Simulation summary

When rhombohedral lanthanum orthoborate (R3m, rhombohedral) is calculated with r2SCAN (remark: without LO-TO splitting), the ω_max(Γ) is 1278 cm^-1.

When trigonal Li2MgSe2 (P-3m1, trigonal) is calculated with r2SCAN+rVV10 (remark: without LO-TO splitting), the ω_max(Γ) is 371 cm^-1.

When monoclinic CaSnP2Se6 (P2_1, monoclinic) is calculated with r2SCAN (remark: without LO-TO splitting), the ω_max(Γ) is 473 cm^-1.

When tetragonal LiTl4F5 (I4/m, tetragonal) is calculated with r2SCAN (remark: without LO-TO splitting), the ω_max(Γ) is 441 cm^-1.

When monoclinic GeO(SO4) (C2/c, monoclinic) is calculated with r2SCAN+D4 (remark: without LO-TO splitting), the ω_max(Γ) is 1174 cm^-1.

When orthorhombic Ta3O7F (Cmm2, orthorhombic) is calculated with HSE06+D3 (remark: without LO-TO splitting), the ω_max(Γ) is 918 cm^-1.

When tetragonal Cs2AgCl (P4/mmm, tetragonal) is calculated with r2SCAN (remark: without LO-TO splitting), the ω_max(Γ) is 104 cm^-1.

When rhombohedral NaBiTe2 (R-3m, rhombohedral) is calculated with r2SCAN+rVV10 (remark: without LO-TO splitting), the ω_max(Γ) is 148 cm^-1.

When orthorhombic Li2TiGeO5 (Pmn2_1, orthorhombic) is calculated with r2SCAN (remark: without LO-TO splitting), the ω_max(Γ) is 864 cm^-1.

We ran r2SCAN+rVV10 on orthorhombic sodium orthophosphate (Pnma, orthorhombic) (remark: without LO-TO splitting) and found that its ω_max(Γ) is 1105 cm^-1.

When Tl2PbSiTe4 (I-42m) is calculated with r2SCAN+rVV10 (remark: without LO-TO splitting), the ω_max(Γ) is 329 cm^-1.

We ran r2SCAN on Cs2LiAlF6 (Fm-3m) (remark: without LO-TO splitting) and found that its ω_max(Γ) is 518 cm^-1.

When triclinic LiI3·2H2O (P1, triclinic) is calculated with r2SCAN+rVV10 (remark: without LO-TO splitting), the ω_max(Γ) is 3702 cm^-1.

When orthorhombic tin difluoride (Fdd2, orthorhombic) is calculated with r2SCAN (remark: without LO-TO splitting), the ω_max(Γ) is 394 cm^-1.

We ran r2SCAN on rhombohedral tribarium tungstate (R-3, rhombohedral) (remark: without LO-TO splitting) and found that its ω_max(Γ) is 793 cm^-1.

We ran r2SCAN+rVV10 on Na2PdAs2 (Cmcm) (remark: without LO-TO splitting) and found that its ω_max(Γ) is 293 cm^-1.

When NaCl (Fm-3m) is measured, the highest zone-centre phonon is 164 cm⁻¹ (film, far-infrared transmission). When B2 common salt (Pm-3m, cubic) is calculated with r2SCAN+rVV10 (remark: without LO-TO splitting), the ω_max(Γ) is 109 cm^-1.

We ran r2SCAN+rVV10 on cubic Tl3CuI4 (I-43m, cubic) (remark: without LO-TO splitting) and found that its ω_max(Γ) is 107 cm^-1.

We ran r2SCAN on rhombohedral ScAl2CON (R-3m, rhombohedral) (remark: without LO-TO splitting) and found that its ω_max(Γ) is 772 cm^-1.

We ran r2SCAN on CsNaAc2O4 (P63/mmc) (remark: without LO-TO splitting) and found that its ω_max(Γ) is 413 cm^-1.

We ran HSE06 on rhombohedral KClF2 (R-3m, rhombohedral) (remark: without LO-TO splitting) and found that its ω_max(Γ) is 481 cm^-1.

When monoclinic Na3Sm2(BO3)3 (Cm, monoclinic) is calculated with r2SCAN (remark: without LO-TO splitting), the ω_max(Γ) is 1359 cm^-1.

Experiment gives Ca3(PO4)2 (R-3m) a highest zone-centre phonon of 1095 cm⁻¹ (powder, Raman). When gamma-tricalcium orthophosphate is calculated with r2SCAN (remark: without LO-TO splitting), the ω_max(Γ) is 1096 cm^-1.

When rhombohedral ordered BaZr0.6Ti0.4O3 (R-3m, rhombohedral) is calculated with r2SCAN (remark: without LO-TO splitting), the ω_max(Γ) is 795 cm^-1.